Within EAM (force field), Heusler TiCo2Al [Fm-3m] (+1% uniaxial strain along [110]) is found to have an elastic strain energy of -0.184 meV/atom and a uniaxial stress (tension positive) of -0.222 GPa. Within PET-MAD-S 1.6 (machine-learned potential), TiTa2W3 [Amm2] (remark: without LO-TO splitting) is found to have an ω_max(Γ) of 230 cm^-1. Within PET-OMat-S (machine-learned potential), TaRu3Ge2 [P4/mmm] (+1.6% uniaxial strain along [001]) is found to have a V/N of 14.7 Å3/atom. Within hybrid DFT (HSE06), W2NbC2Si [Amm2] is found to have a theoretical Eg of 0.00 eV. In3AlO6 [P-6m2] (under uniaxial strain of -0.8% in the [11-20] direction) was studied in GW (G0W0 from HSE06), where its theoretical direct band gap equals 3.774 eV. Within PET-OMat-S (machine-learned potential), NbMo5W2 [P-4m2] is found to have a bulk modulus B of 234 GPa. Zr2PdSi2 [Immm] was studied in PET-OMat-S (machine-learned potential) (remark: without LO-TO splitting), where its ω_max(Γ) equals 414 cm^-1. Cs2CdTe2 [Ibam] (at the lattice parameters of Fr2CdTe2) was studied in DFT (r2SCAN), where its theoretical Eg equals 2.34 eV. TiSi3C4 [Amm2] was studied in GFN1-xTB (tight binding), where its polycrystalline shear modulus in the Voigt-Reuss-Hill approximation equals 95.91 GPa, its Young's modulus (Voigt–Reuss–Hill average) equals 244.9 GPa, its isotropic Poisson ratio (VRH) equals 0.277, its aggregate compressional wave velocity VP equals 9.700 km s⁻¹ and its speed of sound (shear waves, polycrystal) equals 5.387 km s⁻¹. SrYAgTe3 [Cmcm] was studied in DFT (PBEsol), where its average electron effective mass equals 0.68 m_e. ZnO ((10-10) in-plane biaxial strain of +0.8%) was studied in AM05, where its V/N equals 11.9 Å3/atom. In the lab, unstrained ZnO (P63mc) shows a volume of 11.90 Å³/atom (293 K, diffraction). Within r²SCAN+SOC, LaGaAsF [P4/nmm] is found to have a theoretical Eg of 0.00 eV. Within DFT (r2SCAN), NbGeP [P4/nmm] is found to have a density of states within about 0.2 eV of the Fermi energy of 0.259 states/eV per atom. Cd2HfSnO6 [R3] (biaxially strained by +3% in the (0001) plane, cell otherwise fixed) was studied in DFT (r2SCAN), where its average nearest-neighbor distance ⟨dNN⟩ equals 2.130 Å, its minimum first-shell coordination distance d_min of Cd equals 2.283 Å and its largest Cd–ligand distance in the first coordination shell equals 2.296 Å. Fe5Al4Si [P4/mmm] was studied in DFT (PBEsol), where its density of states within about 0.2 eV of the Fermi energy equals 1.014 states/eV per atom, its spin polarisation of the electronic states near the Fermi level equals -56.24 % and its maximum site-projected spin moment equals 0.765 Bohr magnetons. Within MACE-MPA-0 (machine-learned potential), CdZnO2 [P6_3/mmc] is found to have a V/N of 16.0 Å3/atom.